| crystal | space group | system | functional | remark | result | experiment |
|---|---|---|---|---|---|---|
| Mn<sub>4</sub>Co<sub>8</sub>Ge<sub>3</sub>Si | R-3m, #166 | - | r2SCAN | - | a-axis lattice constant 4.001 Å; lattice constant c 39.23 Å; calculated density 8.583 g/cm³; average nearest-neighbor distance 2.427 Å | - |
| Pt<sub>9</sub>LiAg<sub>2</sub> | P-3m1, #164 | - | r2SCAN | - | a-axis lattice constant 5.562 Å; lattice constant c 6.831 Å; calculated density 17.95 g/cm³; average nearest-neighbor distance 2.750 Å; distance from platinum to the closest atom in its first coordination shell 2.738 Å; longest Pt bond length in the first coordination shell 2.846 Å | - |
| MgCdZnTe<sub>3</sub> | P6<sub>3</sub>mc, #186 | - | HSE06 | - | a-axis lattice constant 4.508 Å; lattice constant c 22.26 Å; calculated density 4.958 g/cm³; average nearest-neighbor distance 2.736 Å | - |
| V3Mo2Cr4 | P-3m1 | at 15 GPa | r2SCAN | - | a-axis lattice constant 4.096 Å; lattice constant c 7.559 Å; calculated density 8.357 g/cm³; average nearest-neighbor distance 2.476 Å; distance from molybdenum to the closest atom in its first coordination shell 2.503 Å; longest Mo bond length in the first coordination shell 2.890 Å | - |
| TiTa4Fe5 | P4/mmm | -2.4% biaxial strain in the (001) plane | PBEsol | - | a-axis lattice constant 2.933 Å; lattice constant c 15.47 Å; calculated density 13.12 g/cm³; average nearest-neighbor distance 2.580 Å; distance from iron to the closest atom in its first coordination shell 2.537 Å; longest Fe bond length in the first coordination shell 3.130 Å | - |
| C<sub>8</sub>H<sub>6</sub>Te<sub>2</sub> | P2<sub>1</sub>/c, #14 | at 0.5 GPa | HSE06+D3 | - | a-axis lattice constant 9.598 Å; lattice parameter b 5.856 Å; lattice constant c 8.123 Å; calculated density 2.783 g/cm³; average nearest-neighbor distance 1.239 Å; distance from hydrogen to the closest atom in its first coordination shell 1.080 Å | - |
| MgTaCu<sub>4</sub> | F-43m, #216 | - | r2SCAN | - | a-axis lattice constant 6.880 Å; calculated density 9.370 g/cm³; average nearest-neighbor distance 2.571 Å; distance from tantalum to the closest atom in its first coordination shell 2.852 Å; longest Ta bond length in the first coordination shell 2.979 Å | - |
| MoPd | Pmma | - | r2SCAN | - | a-axis lattice constant 4.460 Å; lattice parameter b 2.719 Å; lattice constant c 4.956 Å; calculated density 11.18 g/cm³; average nearest-neighbor distance 2.719 Å; minimum pair distance r<sub>min</sub> around Pd sites 2.719 Å | - |
| Sc4Ni6SnGe3 | Pm | at 1.5 GPa | r2SCAN | - | a-axis lattice constant 7.279 Å; lattice parameter b 4.173 Å; lattice constant c 7.376 Å; calculated density 6.824 g/cm³; average nearest-neighbor distance 2.526 Å; distance from scandium to the closest atom in its first coordination shell 2.466 Å | - |
| RhCo<sub>3</sub>Ni<sub>2</sub>Ga<sub>6</sub> | I4/mmm, #139 | +1.5% isotropic strain within the (110) plane | r2SCAN | - | a-axis lattice constant 4.092 Å; lattice constant c 17.72 Å; calculated density 9.132 g/cm³; average nearest-neighbor distance 2.515 Å; distance from cobalt to the closest atom in its first coordination shell 2.509 Å; longest Co bond length in the first coordination shell 2.549 Å | - |
| TiVRh | P2/c | +1.5% biaxial strain in the (001) plane | r2SCAN | - | a-axis lattice constant 6.142 Å; lattice parameter b 6.291 Å; lattice constant c 9.562 Å; calculated density 7.663 g/cm³; average nearest-neighbor distance 2.549 Å; distance from vanadium to the closest atom in its first coordination shell 2.514 Å | - |
| In<sub>4</sub>Ga<sub>2</sub>N<sub>3</sub>As<sub>3</sub> | P3m1, #156 | +0.75% isotropic strain within the (0001) plane | r2SCAN | - | a-axis lattice constant 3.822 Å; lattice constant c 19.08 Å; calculated density 5.954 g/cm³; average nearest-neighbor distance 2.266 Å; distance from arsenic to the closest atom in its first coordination shell 2.384 Å; longest As bond length in the first coordination shell 2.669 Å | - |
| TiIrSi | Pnma, #62 | -0.5% uniaxial strain parallel to [001] | r2SCAN | - | a-axis lattice constant 6.271 Å; lattice parameter b 3.863 Å; lattice constant c 7.172 Å; calculated density 10.25 g/cm³; average nearest-neighbor distance 2.477 Å; distance from titanium to the closest atom in its first coordination shell 2.683 Å | - |
| Y<sub>3</sub>PdZn<sub>2</sub> | P4/mmm, #123 | - | r2SCAN | - | a-axis lattice constant 3.547 Å; lattice constant c 10.58 Å; calculated density 6.286 g/cm³; average nearest-neighbor distance 3.050 Å | - |
| Ti<sub>4</sub>GaC<sub>2</sub>S | P-6m2, #187 | - | r2SCAN | - | a-axis lattice constant 3.136 Å; lattice constant c 12.27 Å; calculated density 5.042 g/cm³; average nearest-neighbor distance 2.262 Å | - |
| Ti<sub>6</sub>C<sub>5</sub>S | C2/m, #12 | at 9 GPa | r2SCAN | - | a-axis lattice constant 5.391 Å; lattice parameter b 9.319 Å; lattice constant c 5.369 Å; calculated density 4.960 g/cm³; average nearest-neighbor distance 2.107 Å; distance from titanium to the closest atom in its first coordination shell 2.056 Å | - |
| ordered Sn<sub>0.25</sub>Ge<sub>0.75</sub> | R3m, #160 | at 1.5 GPa | r2SCAN | - | a-axis lattice constant 4.147 Å; lattice constant c 40.67 Å; calculated density 5.538 g/cm³; average nearest-neighbor distance 2.502 Å; distance from tin to the closest atom in its first coordination shell 2.576 Å; longest Sn bond length in the first coordination shell 2.633 Å | - |
| Rb<sub>2</sub>KAg<sub>3</sub>Sb<sub>2</sub> | R-3m, #166 | -2% isotropic strain within the (10-10) plane | r2SCAN | - | a-axis lattice constant 6.452 Å; lattice constant c 22.46 Å; calculated density 4.901 g/cm³; average nearest-neighbor distance 3.086 Å; distance from rubidium to the closest atom in its first coordination shell 3.580 Å; longest Rb bond length in the first coordination shell 4.133 Å | - |
| IrCoAl<sub>2</sub> | P4/mmm, #123 | +3% isotropic strain within the (001) plane | r2SCAN | - | a-axis lattice constant 3.018 Å; lattice constant c 5.682 Å; calculated density 9.790 g/cm³; average nearest-neighbor distance 2.542 Å; distance from cobalt to the closest atom in its first coordination shell 2.520 Å; longest Co bond length in the first coordination shell 2.520 Å | - |
| WGe<sub>2</sub> | Pnma, #62 | - | r2SCAN | - | a-axis lattice constant 6.379 Å; lattice parameter b 3.467 Å; lattice constant c 8.539 Å; calculated density 11.57 g/cm³; average nearest-neighbor distance 2.590 Å | a = 6.399, b = 3.445, c = 8.544 Å (ICSD cell quoted in a database entry, on the paper's own axes); WGe2 (MoSi2 type, I4/mmm): density 12.1 g/cm³ (X-ray density, Ge-rich limit of homogeneity range, X-ray powder diffraction) |
| CO2 | Pnma | - | HSE06+D3 | doubtful: two programs disagree under rVV10 | a-axis lattice constant 9.169 Å | - |
| SnRhF<sub>6</sub> | R-3, #148 | - | r2SCAN | - | a-axis lattice constant 5.246 Å; lattice constant c 14.40 Å; calculated density 4.872 g/cm³; average nearest-neighbor distance 2.024 Å | - |
| GeSbSe | C2/m | - | r²SCAN+D3(BJ) | - | a-axis lattice constant 11.62 Å; lattice parameter b 4.141 Å; lattice constant c 7.054 Å; calculated density 5.352 g/cm³; average nearest-neighbor distance 2.486 Å; cell angle beta (conventional cell) 91.03 degrees | - |
| Y<sub>3</sub>Pd<sub>2</sub>In<sub>3</sub> | P-62m, #189 | -2.4% isotropic strain within the (0001) plane | r2SCAN | - | a-axis lattice constant 7.496 Å; lattice constant c 3.782 Å; calculated density 7.435 g/cm³; average nearest-neighbor distance 2.939 Å; distance from yttrium to the closest atom in its first coordination shell 2.944 Å; longest Y bond length in the first coordination shell 2.944 Å | - |
| LaMnPtGe2 | I-4m2 | - | PBEsol | - | a-axis lattice constant 4.210 Å; lattice constant c 10.53 Å; calculated density 9.501 g/cm³; average nearest-neighbor distance 2.648 Å; distance from manganese to the closest atom in its first coordination shell 2.499 Å; longest Mn bond length in the first coordination shell 2.499 Å | - |
| LuNiPb | P6<sub>3</sub>mc, #186 | at 4 GPa | r2SCAN | - | a-axis lattice constant 4.444 Å; lattice constant c 6.913 Å; calculated density 12.38 g/cm³; average nearest-neighbor distance 2.705 Å; distance from lead to the closest atom in its first coordination shell 2.631 Å; longest Pb bond length in the first coordination shell 3.154 Å | - |
| Ti<sub>2</sub>Ru<sub>4</sub>Ni<sub>2</sub>Al<sub>3</sub>Si | I4mm, #107 | - | r2SCAN | - | a-axis lattice constant 4.269 Å; lattice constant c 17.28 Å; calculated density 7.658 g/cm³; average nearest-neighbor distance 2.539 Å; distance from aluminum to the closest atom in its first coordination shell 2.527 Å; longest Al bond length in the first coordination shell 3.020 Å | - |
| Ta<sub>12</sub>RhAuSb<sub>2</sub> | Pmm2, #25 | -0.8% isotropic strain within the (001) plane | r2SCAN | - | a-axis lattice constant 5.185 Å; lattice parameter b 5.186 Å; lattice constant c 10.50 Å; calculated density 15.97 g/cm³; average nearest-neighbor distance 2.651 Å; distance from tantalum to the closest atom in its first coordination shell 2.508 Å | - |
| C<sub>3</sub>H<sub>6</sub>N<sub>8</sub> | P-1, #2 | at 0.5 GPa | r²SCAN+D3(BJ) | - | a-axis lattice constant 6.097 Å; lattice constant c 7.845 Å; calculated density 1.848 g/cm³; average nearest-neighbor distance 1.165 Å; distance from nitrogen to the closest atom in its first coordination shell 1.013 Å; longest N bond length in the first coordination shell 1.419 Å | - |
| CdZn<sub>4</sub>Se<sub>3</sub>Te<sub>2</sub> | Cm, #8 | - | HSE06 | - | a-axis lattice constant 13.94 Å; lattice parameter b 4.206 Å; lattice constant c 10.38 Å; calculated density 5.437 g/cm³; average nearest-neighbor distance 2.532 Å; cell angle beta (conventional cell) 119.6 degrees | - |
| MgLuPd<sub>4</sub>In<sub>2</sub> | R-3m, #166 | +0.75% uniaxial strain parallel to [0001] | r2SCAN | - | a-axis lattice constant 4.639 Å; lattice constant c 22.78 Å; calculated density 10.03 g/cm³; average nearest-neighbor distance 2.792 Å; distance from palladium to the closest atom in its first coordination shell 2.776 Å; longest Pd bond length in the first coordination shell 3.367 Å | - |
| Ta16AlGa | C2/m | at 5 GPa | r2SCAN | - | a-axis lattice constant 10.21 Å; lattice parameter b 9.597 Å; lattice constant c 6.769 Å; calculated density 15.87 g/cm³; average nearest-neighbor distance 2.808 Å; distance from aluminum to the closest atom in its first coordination shell 2.810 Å | - |